| Compound | Space group | System | Method | Remark | Calculated VBM–CBM gap [eV] | measured |
|---|---|---|---|---|---|---|
| SnTiBa2O6 | P4/mmm, #123 | +1.2% uniaxial strain along [001] | r²SCAN | - | 2.93 | - |
| 1T-hafnium disulfide | P-3m1, #164 | -3% biaxial strain in the (0001) plane, other dimensions held | HSE03 | - | 1.10 | unstrained HfS2 (P-3m1): band gap 1.96 eV (indirect) |
| Co4LuB | P6/mmm, #191 | spins ferromagnetic | PBEsol | - | 0.00 | - |
| BiAgLi2 | Pm-3m, #221 | - | LDA | - | 0.00 | - |
| YGaAl2N4 | P3m1 | -1% uniaxial strain along [0001] | HSEsol | - | 3.15 | - |
| MoLaNaO5 | P4/nmm, #129 | - | AM05 | - | 2.97 | - |
| C49 titanium disilicide | - | +0.5% biaxial strain in the (010) plane | vdW-DF-C09 | - | 0.00 | unstrained TiSi2 (C49, Cmcm): band gap 0 eV (metallic, no gap) |
| germanium diselenide | P6_3/mmc, #194 | - | LDA | - | 0.00 | GeSe2 (amorphous, glass): optical gap 2.24 eV (approximate) |
| InAgSi2O6 | I-42m | at 12 GPa | HSE06 | - | 1.95 | - |
| TaBiSn2O6 | R-3, #148 | on the lattice of Pb2BiTaO6 | r²SCAN+rVV10 | - | 2.39 | - |
| In3GaAs2Bi2 | P-4m2, #115 | - | HSE06 | - | 0.00 | - |
| PdSr2O3 | Immm, #71 | +1.5% biaxial strain in the (100) plane, other dimensions held | PBE | doubtful: the gap is so narrow that the bands may be crossed or inverted | 0.11 | - |
| ZnPtSeTe | P4/mmm, #123 | - | optB88-vdW | - | 0.00 | - |
| Zn2PI | P3m1, #156 | - | PBEsol+D3(BJ) | - | 0.80 | - |
| w-boron nitride | - | +1.2% uniaxial strain along [1-100] | GFN1-xTB (tight binding) | - | 9.38 | unstrained BN (phase not stated): band gap 6.4 eV (300 K, indirect) |
| CsTlCl3 | Fm-3m | - | PBE | - | 0.96 | CsTlCl3 (perovskite): optical gap 2.5 eV (approximate value) |
| HfZrN2 | P4/mmm | - | WC | - | 0.00 | - |
| SnSiO4 | P63 | - | HSE06 | - | 4.77 | - |
| GaAlO3 | R3c, #161 | -2% biaxial strain in the (11-20) plane | HSE06@PBE | - | 5.90 | GaAlO3 (alloy, R-3c): band gap 6.45 eV (film, XPS energy-loss onset) |
| VMoSe4 | P21/m | on the lattice of WMoSe4 | PBE+D3(BJ) | - | 0.00 | - |
| Ti2CSi | R-3m, #166 | at 2 GPa | LDA (VWN) | - | 0.00 | - |
| Re4STe7 | Cm, #8 | - | rev-vdW-DF2 | - | 0.00 | - |
| wurtzite AlP | P63mc | - | HSE06@PBE | - | 2.68 | AlP (F-43m): band gap 2.49 eV |
| Sr2K5As3 | I4/mmm, #139 | - | PBE0 | - | 1.38 | - |
| Li2PbSi | P63/mmc | - | PW91 | - | 0.00 | - |
| hafnium silicate | P2, #3 | +3% shear strain between [001] and [010] | PBEsol | - | 4.72 | unstrained HfSiO4 (amorphous): band gap 6.0 eV |
| KLaHf2O6 | Pmm2 | - | RPBE | - | 3.66 | - |
| Al2PCl | Pmn2_1, #31 | - | HSE06@PBE | - | 1.19 | - |
| cubic lead hafnate | Pm-3m, #221 | started as Pm-3m | r²SCAN | - | 2.91 | PbHfO3 (perovskite, Pbam): band gap 3.4 eV (optical measurement) |
| GaAlIn2O6 | R3, #146 | - | HSE06@PBE | - | 3.76 | - |
| In2PAs | P-4m2, #115 | -3% biaxial strain in the (001) plane | HSE06 | - | 0.70 | - |
| Ga8CuY2 | P4/mmm, #123 | - | LDA | - | 0.00 | - |